First-principles data

Within DFT (PBEsol), Cd6S5Se in P3m1 (+1.6% biaxial strain parallel to (10-10)) is found to have a lattice constant c of 20.60 Å, a density of 4.959 g/cm³, a mean distance to the nearest neighbour of 2.538 Å, a shortest distance from S to its first shell of neighbours of 2.531 Å, a longest distance from S to its first shell of neighbours of 2.541 Å and a strain normal to the (10-10) plane of -1.791 %.

RhCoAl2 in P4/mmm (uniaxial strain ε = +1.5% along [100]) was studied in DFT (PBE), where its lattice constant c equals 2.930 Å, its density equals 7.028 g/cm³, its mean distance to the nearest neighbour equals 2.535 Å, its shortest distance from Al to its first shell of neighbours equals 2.535 Å, its longest distance from Al to its first shell of neighbours equals 2.563 Å and its mean transverse strain equals -0.358 %.

tetragonal BaO2 in I4/mmm (+0.8% biaxial strain parallel to (100)) was studied in DFT (PBEsol), where its lattice constant c equals 6.807 Å, its density equals 5.793 g/cm³, its mean distance to the nearest neighbour equals 1.875 Å, its shortest distance from O to its first shell of neighbours equals 1.480 Å, its longest distance from O to its first shell of neighbours equals 1.480 Å and its strain normal to the (100) plane equals -0.614 %. When unstrained BaO2 (CaC2 type, I4/mmm) is measured, c = 6.841 Å. When unstrained BaO2 (tetragonal, I4/mmm) is measured, the density is 5.43 g/cm³.

WMo3S6Se2 in P-6m2 (uniaxial strain ε = +0.75% along [11-20]) was studied in PBE+D3(BJ), where its lattice constant c equals 24.44 Å, its density equals 6.338 g/cm³, its mean distance to the nearest neighbour equals 2.432 Å, its shortest distance from S to its first shell of neighbours equals 2.404 Å, its longest distance from S to its first shell of neighbours equals 2.411 Å and its mean transverse strain equals -0.138 %.

Within DFT (PBEsol), AgIn in P4/mmm (-1% biaxial strain in the (100) plane) is found to have a lattice constant c of 4.143 Å, a density of 9.345 g/cm³, a mean distance to the nearest neighbour of 3.011 Å, a shortest distance from Ag to its first shell of neighbours of 3.011 Å, a longest distance from Ag to its first shell of neighbours of 3.136 Å and a strain normal to the (100) plane of 1.926 %.

AsF5 in I4/m (+1.6% biaxial strain parallel to (001)) was studied in PBE+D3(BJ), where its lattice constant c equals 3.852 Å, its density equals 3.324 g/cm³, its mean distance to the nearest neighbour equals 1.762 Å, its shortest distance from As to its first shell of neighbours equals 1.729 Å, its longest distance from As to its first shell of neighbours equals 1.926 Å and its strain normal to the (001) plane equals -0.094 %.

PdPtSbI in P3m1 was studied in DFT (r2SCAN) (remark: doubtful), where its lattice constant c equals 6.320 Å.

Li2Pt in P6/mmm was studied in DFT (PBEsol), where its lattice constant c equals 2.647 Å, its density equals 8.819 g/cm³ and its mean distance to the nearest neighbour equals 2.477 Å. Measurements on Li2Pt (P6/mmm) find a = 4.2, c = 2.655 Å (diffraction).

Ge3Sn in R3m (uniaxial strain ε = +1.5% along [11-20]) was studied in DFT (PBE), where its lattice constant c equals 20.76 Å, its density equals 5.143 g/cm³, its mean distance to the nearest neighbour equals 2.549 Å, its shortest distance from Ge to its first shell of neighbours equals 2.497 Å, its longest distance from Ge to its first shell of neighbours equals 2.689 Å and its mean transverse strain equals -0.339 %.

Within DFT (PBE), Mn3Co2O5 in R-3m (-2.25% biaxial strain parallel to (11-20)) is found to have a lattice constant c of 35.31 Å, a density of 6.019 g/cm³, a mean distance to the nearest neighbour of 2.100 Å, a shortest distance from Mn to its first shell of neighbours of 2.080 Å, a longest distance from Mn to its first shell of neighbours of 2.266 Å and a strain normal to the (11-20) plane of 3.388 %.

t-ZrO2 (uniaxial strain ε = +0.8% along [100]) was studied in DFT (PBEsol), where its lattice constant c equals 5.173 Å, its density equals 6.129 g/cm³, its mean distance to the nearest neighbour equals 2.076 Å, its shortest distance from Zr to its first shell of neighbours equals 2.073 Å, its longest distance from Zr to its first shell of neighbours equals 2.084 Å and its mean transverse strain equals -0.264 %. When unstrained ZrO2 (tetragonal, P42/nmc) is measured, a = 3.596, c = 5.189 Å and the density is 6.1 g/cm³ (high-temperature form).

Within DFT (PBE), Ge2Si3 in R-3m (+3% biaxial strain parallel to (11-20)) is found to have a lattice constant c of 49.73 Å, a density of 3.354 g/cm³, a mean distance to the nearest neighbour of 2.436 Å, a shortest distance from Si to its first shell of neighbours of 2.417 Å, a longest distance from Si to its first shell of neighbours of 2.484 Å and a strain normal to the (11-20) plane of -1.119 %.